In the lab, unstrained TiB2 (P6/mmm) shows a Young's modulus of 529 GPa (ceramic), a C11 of 654.4 GPa (single crystal, 300 K), a C12 of 48 GPa (single crystal, dynamic resonance) and a C13 of 93 GPa (single crystal, dynamic resonance). In the lab, unstrained TiB2 (hexagonal, P6/mmm) shows a shear modulus of 259 GPa (average shear modulus) and a C33 of 440 GPa (single crystal, 298 K). We ran PET-OMat-S (machine-learned potential) on hexagonal titanium diboride [P6/mmm] (with the lattice vectors of CrB$_2$) and found that its shear modulus (VRH average) is 338.0 GPa, its Hill-averaged Young's modulus is 788.5 GPa, its elastic stiffness constant C$_{11}$ is 835.1 GPa, its elastic stiffness constant C$_{12}$ is 152.7 GPa, its elastic stiffness constant C$_{13}$ is 208.5 GPa and its elastic stiffness constant C$_{33}$ is 735.1 GPa. We ran PET-OMAD-S+D3(BJ) (machine-learned potential) on orthorhombic sodium magnesium iodide (Na$_2$MgI$_4$) [Cmmm] and found that its shear modulus (VRH average) is 9.23 GPa, its Hill-averaged Young's modulus is 23.08 GPa, its ν$_H$ is 0.251, its longitudinal sound velocity v$_l$ (polycrystalline) is 2.568 km/s, its isotropic aggregate V$_S$ is 1.481 km/s and its Debye temperature from elastic constants is 153.3 K. We ran SevenNet-l3i5 (machine-learned potential) on rhombohedral intermetallic SrPd$_2$In [R$\bar{3}$m] and found that its shear modulus (VRH average) is 20.44 GPa, its Hill-averaged Young's modulus is 53.88 GPa, its energy per atom referenced to the P63/mmc structure is 0.61 meV per atom, its ν$_H$ is 0.318, its longitudinal sound velocity v$_l$ (polycrystalline) is 3.280 km/s and its isotropic aggregate V$_S$ is 1.693 km/s. We ran DFT-LDA on tetragonal Br$_2$Cl$_4$STl$_2$ [I4/mmm] and found that its shear modulus (VRH average) is 16.07 GPa, its Hill-averaged Young's modulus is 42.18 GPa, its elastic stiffness constant C$_{11}$ is 60.33 GPa, its elastic stiffness constant C$_{12}$ is 18.84 GPa and its elastic stiffness constant C$_{13}$ is 31.37 GPa. We ran MACE-MPA-0 (machine-learned potential) on rhombohedral bismuth thallium iron oxide (BiTl$_2$FeO$_6$) [R3] (remark: not the ground state) and found that its shear modulus (VRH average) is 31.91 GPa, its Hill-averaged Young's modulus is 87.46 GPa, its elastic stiffness constant C$_{11}$ is 186.9 GPa, its elastic stiffness constant C$_{12}$ is 114.3 GPa, its elastic stiffness constant C$_{13}$ is 85.13 GPa and its elastic stiffness constant C$_{33}$ is 117.8 GPa. When trigonal SeSn$_3$Te$_2$ [P$\bar{3}$m1] (with the lattice vectors of Ge$_3$SeTe$_2$) is calculated with DFT (r2SCAN), the shear modulus (VRH average) is 32.48 GPa, the Hill-averaged Young's modulus is 85.76 GPa, the ν$_H$ is 0.320, the longitudinal sound velocity v$_l$ (polycrystalline) is 4.126 km/s, the isotropic aggregate V$_S$ is 2.123 km/s and the Debye temperature from elastic constants is 237.4 K. When tetragonal intermetallic CrAu$_8$ [I4/mmm] is calculated with MACE-MPA-0 (machine-learned potential), the shear modulus (VRH average) is 24.26 GPa, the Hill-averaged Young's modulus is 68.67 GPa, the elastic stiffness constant C$_{11}$ is 172.5 GPa, the elastic stiffness constant C$_{12}$ is 109.0 GPa, the elastic stiffness constant C$_{13}$ is 125.2 GPa and the elastic stiffness constant C$_{33}$ is 152.9 GPa. When orthorhombic calcium ruthenium copper silicide (CaRuCuSi$_2$) [F222] (chemically ordered, F222) is calculated with MACE-MPA-0 (machine-learned potential), the shear modulus (VRH average) is 50.39 GPa, the Hill-averaged Young's modulus is 129.6 GPa, the largest normal-mode wavenumber at the simulation cell's Brillouin-zone center is 346.4 cm-1, the total-energy difference E − E(ordered I$\bar{4}$m2) is -22.39 meV per atom, the ν$_H$ is 0.286 and the longitudinal sound velocity v$_l$ (polycrystalline) is 5.713 km/s. We ran PET-OMAD-S (machine-learned potential) on InAlTe2 [I4/mcm] and found that its shear modulus (VRH average) is 16.41 GPa, its Hill-averaged Young's modulus is 40.78 GPa, its elastic stiffness constant C$_{11}$ is 39.97 GPa, its elastic stiffness constant C$_{12}$ is 13.51 GPa, its elastic stiffness constant C$_{13}$ is 18.02 GPa and its elastic stiffness constant C$_{33}$ is 66.92 GPa. We ran PET-OMAD-S (machine-learned potential) on Li2HfF6 [P-31m] and found that its shear modulus (VRH average) is 37.47 GPa, its Hill-averaged Young's modulus is 92.94 GPa, its elastic stiffness constant C$_{11}$ is 99.59 GPa, its elastic stiffness constant C$_{12}$ is 29.70 GPa, its elastic stiffness constant C$_{13}$ is 41.51 GPa and its elastic stiffness constant C$_{33}$ is 116.5 GPa. When orthorhombic germanium monoxide [Pnma] is calculated with r2SCAN+rVV10, the shear modulus (VRH average) is 25.51 GPa, the Hill-averaged Young's modulus is 62.81 GPa and the ν$_H$ is 0.231. When AlGaS2Te [P43] is calculated with DFT (PBEsol), the shear modulus (VRH average) is 19.93 GPa, the Hill-averaged Young's modulus is 48.23 GPa, the largest normal-mode wavenumber at the simulation cell's Brillouin-zone center is 436.9 cm-1, the total-energy difference E − E(ordered Pmm2) is 0.266 meV per atom, the ν$_H$ is 0.210 and the longitudinal sound velocity v$_l$ (polycrystalline) is 3.768 km/s. When CoAg3Au2Sn8 [Pm] is calculated with PET-OMat-S (machine-learned potential), the shear modulus (VRH average) is 14.52 GPa, the Hill-averaged Young's modulus is 40.42 GPa, the ν$_H$ is 0.392, the longitudinal sound velocity v$_l$ (polycrystalline) is 3.069 km/s, the isotropic aggregate V$_S$ is 1.294 km/s and the Debye temperature from elastic constants is 151.9 K. We ran SevenNet-0 (machine-learned potential) on chromium gallium carbide MAX phase and found that its shear modulus (VRH average) is 40.64 GPa, its Hill-averaged Young's modulus is 111.5 GPa, its elastic stiffness constant C$_{11}$ is 176.5 GPa, its elastic stiffness constant C$_{12}$ is 104.4 GPa, its elastic stiffness constant C$_{13}$ is 130.5 GPa and its elastic stiffness constant C$_{33}$ is 265.4 GPa. We ran MACE-MPA-0 (machine-learned potential) on tetragonal intermetallic RuPt$_4$Ni$_3$ [I4/mmm] and found that its shear modulus (VRH average) is 96.58 GPa, its Hill-averaged Young's modulus is 255.6 GPa, its elastic stiffness constant C$_{11}$ is 338.6 GPa, its elastic stiffness constant C$_{12}$ is 200.4 GPa, its elastic stiffness constant C$_{13}$ is 195.1 GPa and its elastic stiffness constant C$_{33}$ is 315.1 GPa. When tetragonal intermetallic Mo$_6$SnPb [P4/mmm] is calculated with PET-MAD-S 1.6 (machine-learned potential), the shear modulus (VRH average) is 63.12 GPa, the Hill-averaged Young's modulus is 171.3 GPa, the elastic stiffness constant C$_{11}$ is 290.2 GPa, the elastic stiffness constant C$_{12}$ is 150.1 GPa, the elastic stiffness constant C$_{13}$ is 155.8 GPa and the elastic stiffness constant C$_{33}$ is 292.7 GPa.